{"formula": "Ti4Si3Pt", "sg": "Cmmm, no. 65", "case": "fixed Ti4Si3Ge cell", "xc": "r2SCAN+SOC", "computed bandgap energy [eV]": 0.00}
{"formula": "InAl2BSb4", "sg": "P3m1, no. 156", "xc": "HISS", "computed bandgap energy [eV]": 0.00}
{"formula": "chalcopyrite zinc tin nitride", "xc": "DFT-PBEsol", "remark": "doubtful: the gap is so narrow that the bands may be crossed or inverted", "computed bandgap energy [eV]": 0.02}
{"formula": "trirutile zinc tantalate", "case": "ε_[001] = -3%, uniaxial", "xc": "r2SCAN+D3(BJ)", "computed bandgap energy [eV]": 3.48, "measured": "unstrained ZnTa2O6 (Pbcn): band gap 4.36 eV"}
{"formula": "RbAuS", "sg": "Cmcm", "case": "on the lattice of CsAuS", "xc": "DFT-r2SCAN", "computed bandgap energy [eV]": 2.25}
{"formula": "MgCd3Zn2O6", "sg": "P3m1", "xc": "HSEsol", "computed bandgap energy [eV]": 1.31}
{"formula": "InCdBiBr2Cl4", "sg": "C2, no. 5", "xc": "DFT-r2SCAN", "computed bandgap energy [eV]": 3.07}
{"formula": "VMoNi10", "sg": "P-1", "xc": "MS1", "computed bandgap energy [eV]": 0.00}
{"formula": "SnGe2Sb2Te6", "sg": "R3m, no. 160", "case": "under an applied pressure of 6 GPa", "xc": "DFT-HSE06", "computed bandgap energy [eV]": 0.00}
{"formula": "D022 VNi3", "case": "under biaxial strain of +0.75% in the (001) plane", "xc": "r2SCAN+rVV10", "computed bandgap energy [eV]": 0.00}
{"formula": "CdBi2Te2Se2", "sg": "C2, no. 5", "xc": "HSE12", "computed bandgap energy [eV]": 0.90}
{"formula": "RbIrS2", "sg": "R-3m", "xc": "CAM-B3LYP", "computed bandgap energy [eV]": 5.14}
{"formula": "Ta3Sn", "sg": "Pm-3n, no. 223", "xc": "r2SCAN+D3(BJ)+SOC", "computed bandgap energy [eV]": 0.00, "measured": "band gap 0 eV (A15, a metal, no gap)"}
{"formula": "Ge4Te4SSe3", "sg": "Cm, no. 8", "xc": "rVV10", "computed bandgap energy [eV]": 0.00}
{"formula": "WSTe", "sg": "R3m, no. 160", "xc": "HSE06@PBE", "computed bandgap energy [eV]": 0.98}
{"formula": "BaSrCa2As2O", "sg": "I4mm, no. 107", "xc": "MS2", "computed bandgap energy [eV]": 1.01}
{"formula": "Mg2ZnN2", "sg": "C2/m, no. 12", "xc": "DFT-PBEsol", "computed bandgap energy [eV]": 0.60}
{"formula": "Ca2La2Rh", "sg": "P4/mmm", "xc": "optB88-vdW", "computed bandgap energy [eV]": 0.00}
{"formula": "Mg2CdZnTe3Se", "sg": "Pmm2, no. 25", "xc": "evGW0@r2SCAN", "computed bandgap energy [eV]": 2.53}
{"formula": "In2AsSb", "sg": "P3m1", "xc": "SCAN", "computed bandgap energy [eV]": 0.00, "measured": "InAs0.50Sb0.50 (alloy, zinc blende, F-43m): band gap 0.11 eV (film, 5 K, magneto-infrared transmission)"}
{"formula": "Ta5MoN6", "sg": "P-62m, no. 189", "xc": "DFT-HSE06", "computed bandgap energy [eV]": 0.00}
{"formula": "Ag2TiSeTe2", "sg": "Cmc2_1, no. 36", "xc": "DFT-HSE06", "computed bandgap energy [eV]": 0.90}
{"formula": "Cd3ZnS2Te2", "sg": "P3m1", "case": "at 3 GPa", "xc": "DFT-HSE06", "computed bandgap energy [eV]": 1.01}
{"formula": "KNa2VO8", "sg": "I-42m", "xc": "DFT-PBEsol", "computed bandgap energy [eV]": 1.27}
{"formula": "YNbSe4", "sg": "C2/c", "case": "+1% biaxial strain in the (010) plane", "xc": "DFT-HSE06", "computed bandgap energy [eV]": 0.39}
{"formula": "Ir5Al4Ge", "sg": "P4/mmm, no. 123", "case": "ε_[110] = -1%, uniaxial", "xc": "WC", "computed bandgap energy [eV]": 0.00}
{"formula": "calcium monophosphide (CaP)", "sg": "P-6m2, no. 187", "xc": "DFT-HSE06", "computed bandgap energy [eV]": 1.00}
{"formula": "palladinite (palladium oxide)", "case": "ε_[001] = +2%, uniaxial", "xc": "WC", "computed bandgap energy [eV]": 0.00, "measured": "unstrained PdO (P42/mmc): optical gap 0.6 eV (298 K, diffuse reflectance)"}
{"formula": "Sn2TaNbO7", "sg": "Cm", "xc": "DFT-r2SCAN", "computed bandgap energy [eV]": 1.96}
{"formula": "In4PAs3", "sg": "P-4m2", "xc": "DFT-r2SCAN", "computed bandgap energy [eV]": 0.30}
{"formula": "Mo2RhCu", "sg": "P4/mmm, no. 123", "xc": "SCAN", "computed bandgap energy [eV]": 0.00}
{"formula": "Hf3VCN3", "sg": "Pmmm, no. 47", "xc": "PBEsol+DMFT", "computed bandgap energy [eV]": 0.00}